First-principles data

DFT-r2SCAN gives a Ga-for-Si substitution in α-ThSi2-type lanthanum disilicide (1/20 substitution) an a of 4.376 Å, a unit-cell edge length c of 13.74 Å, an average of the 3 shortest interatomic distances from the doping site of 2.429 Å and a volumetric strain based on volume per atom of 0.340 %.

DFT-r2SCAN gives L12 Pd3Sn [Pm-3m] an a of 4.008 Å, a theoretical density of 11.30 g/cc, an avg. NN distance rNN of 2.834 Å and a shortest interatomic distance of 2.834 Å. As measured, it has a = 3.976 Å (single crystal, powder X-ray diffraction).

DFT-PBEsol gives fcc copper an a of 3.572 Å, a theoretical density of 9.261 g/cc, an avg. NN distance rNN of 2.526 Å and an average distance between Cu and its 12 nearest neighbours of 2.526 Å. Experimentally, it has a = 3.615 Å (fcc) and a density of 8.89 g/cm³ (fcc, 293 K).

PBE+D3(BJ) predicts that a Br-for-S substitution (site 4 of 4) in MoVS4 [P-3m1, no. 164] (Br doping level: 4.17%) has an a of 3.147 Å, a unit-cell edge length c of 23.59 Å, an average of the 3 shortest interatomic distances from the doping site of 2.604 Å and a volumetric strain based on volume per atom of -0.018 %.

DFT-r2SCAN gives a Sn-for-Al substitution in chalcopyrite silver aluminum ditelluride (Sn doping level: 10%) an a of 6.391 Å, a unit-cell edge length c of 12.24 Å, an average of the 4 shortest interatomic distances from the doping site of 2.919 Å and a volumetric strain based on volume per atom of 1.713 %.

DFT-PBEsol predicts that Zn substituting for Ge in Co3PdGeSi3 [R3] (1 in 4) has an a of 6.360 Å, a unit-cell edge length c of 7.990 Å, an average of the 13 shortest interatomic distances from the doping site of 2.625 Å and a volumetric strain based on volume per atom of -0.335 %.

DFT-r2SCAN predicts that a Sb-for-Si substitution (site 3 of 5) in carborundum (SiC) [P3m1, no. 156] (1/20 substitution) has an a of 3.102 Å, a unit-cell edge length c of 12.67 Å, an average of the 4 shortest interatomic distances from the doping site of 2.059 Å and a volumetric strain based on volume per atom of 2.290 %.

DFT (LDA) gives Sn2Pb3Se4Te [I4mm, no. 107] an a of 4.288 Å and a unit-cell edge length c of 30.23 Å.

DFT-PBEsol predicts that an O-for-F substitution in rutile nickelous fluoride ((001)-oriented, in-plane biaxial strain of -0.8%, 1 of 16 sites doped) has an a of 4.597 Å, a unit-cell edge length c of 3.040 Å, an average of the 3 shortest interatomic distances from the doping site of 1.853 Å and a volumetric strain based on volume per atom of -0.715 %.

DFT (LDA) predicts that Ga substituting for Al (next to 3 Al and 8 Cu) in eta2-AlCu [C2/m] (6.67% Ga) has an a of 11.86 Å, a b-axis length of 4.020 Å, a unit-cell edge length c of 6.786 Å, an average of the 11 shortest interatomic distances from the doping site of 2.643 Å and a volumetric strain based on volume per atom of -0.034 %.

DFT-PBE gives a C-for-N substitution (site 3 of 6) in ordered Sc0.5Al0.5N [P3m1, no. 156] (1/18 substitution) an a of 3.320 Å, a unit-cell edge length c of 15.91 Å, an average of the 4 shortest interatomic distances from the doping site of 2.150 Å and a volumetric strain based on volume per atom of 0.707 %.

DFT-PBEsol gives a Pb-for-Ta substitution (3-fold site) in ordered Ta0.5Nb0.5C [P-6, no. 174] (Pb doping level: 11.1%) an a of 5.307 Å, a unit-cell edge length c of 5.958 Å, an average of the 3 shortest interatomic distances from the doping site of 2.619 Å and a volumetric strain based on volume per atom of 1.782 %.